DFT results

Compound; Symmetry; System; Functional; Result; expt.
BiCuS; P1, No. 1; -; r2SCAN; atomic volume 23.9 A^3/atom; -
Hf4N3; R3m, No. 160; -; r2SCAN; formation energy from the elements -1.67 eV per atom; -
Au2O7Se2; Pba2, No. 32; -; r²SCAN+D4; atomic volume 14.5 A^3/atom; volume 14.18 Å³/atom (diffraction)
SrGa2O4; P21/c; neutral O vacancy; r2SCAN; M_tot(with vacancy) − M_tot(pristine) 0.00 μ_B; -
Ru2Si2Y; I4/mmm, No. 139; (001)-oriented surface, sites: 2; RPA, on RPBE's structures; CO adsorption energy (RPA) -0.44 eV; -
BaF8PbSr2; I4/mmm, No. 139; -; r2SCAN; "volumetric mass density 5.36 g/cm^3; formation energy with respect to competing phases 9 meV/atom; cohesive energy per atom 5.07 eV per atom"; -
PdS3Si; C2/m, No. 12; (101)-oriented surface; r²SCAN+rVV10; E_surf 0.19 J/m²; -
Mg7Mo16NiO32; C2, No. 5; -; r²SCAN+U; calculated bandgap energy 2.08 eV; -